## HfAlSi in P3212
GGA-PBEsol results
volume: 17.0 Å³/atom

## yttrium aluminum telluride YAlTe3 in #11
r²SCAN results
volume: 36.2 Å³/atom

## Si2CGe in #156, +2.4% (0001) biaxial strain
AM05 results
volume: 15.6 Å³/atom

## nickel platinum silicide NiPt3Si8 in #221
HSE results
volume: 15.2 Å³/atom

## CaPt2B2C in I4/mmm
PET-OMat-S (machine-learned potential) results
volume: 13.1 Å³/atom

## Y-Cu-Al-In compound Y6Cu2AlIn3 in #107
PET-MAD-S 1.6 (machine-learned potential) results
volume: 24.2 Å³/atom

## Pt in #225, +2.25% (111) biaxial strain
MEAM (force field) results
volume: 15.3 Å³/atom
observed: unstrained Pt (Fm-3m): volume = 15.08 Å³/atom (diffraction)

## Sr3PtO4 in I4/mmm
r²SCAN results
volume: 15.8 Å³/atom